First-principles data

orthorhombic lanthanum indate, +2% biaxial strain in the (001) plane / rVV10 / calculated bandgap energy: 2.5 eV
CuGaCr2Se6 (R3), +1% uniaxial strain along [0001], other dimensions held / DFT-PBEsol / calculated bandgap energy: 0.0 eV
ordered WS1.75Se0.25 (Cm, no. 8) / GFN1-xTB (tight binding) / calculated bandgap energy: 1.7 eV
ordered CdSe0.5Te0.5 (P3m1, no. 156), +2.4% biaxial strain in the (0001) plane / PW91 / calculated bandgap energy: 0.2 eV
sinoite (disilicon dinitride oxide), -3% biaxial strain in the (010) plane / DFT-HSE06 / calculated bandgap energy: 7.1 eV
CaCdBr4 (C2/m, no. 12) / HSEsol / calculated bandgap energy: 4.1 eV
Ni3Sb (Pm-3m, no. 221) / DFT (LDA) / calculated bandgap energy: 0.0 eV
R-niobia, -1% uniaxial strain along [100] / HSE06@PBE / calculated bandgap energy: 4.1 eV; vs experimental value: unstrained Nb2O5 (amorphous): band gap = 3.4 eV
HgCuMgO3 (Pmm2, no. 25), at 12 GPa / DFT-r2SCAN / calculated bandgap energy: 0.0 eV
ordered Sr0.5Ca0.5ZrO3 (Imm2, no. 44), on the lattice of SrCaRu2O6 / LDA+U / calculated bandgap energy: 3.8 eV
In5As3Sb2 (C2), on the lattice of Ga5As3Sb2 / PBE+D3 / calculated bandgap energy: 0.7 eV; vs experimental value: InAs0.6Sb0.4 (random alloy without CuPt ordering, F-43m): band gap = 0.12 eV (film, 13 K, photoluminescence)
ordered Ga0.5Al0.5P0.5Sb0.5 (Pmm2, no. 25) / PBE0 (remark: doubtful: the step to a band edge, which was taken from another method's bands, may not hold here) / calculated bandgap energy: 1.7 eV
Ba2CaNb3O9 (Cmmm, no. 65) / DFT (LDA) / calculated bandgap energy: 0.0 eV
InBP2 (P-6m2, no. 187) / r²SCAN+SOC / calculated bandgap energy: 0.0 eV
yttrium niobate (P21, no. 4) / HSE06@PBE / calculated bandgap energy: 4.8 eV; vs experimental value: YNbO4 (C2/c): optical gap = 4.3 eV (luminescence excitation spectrum)
In4B4As3Bi5 (Pmm2, no. 25), on the lattice of In4B4As3Sb5 / DFT-PBEsol / calculated bandgap energy: 0.0 eV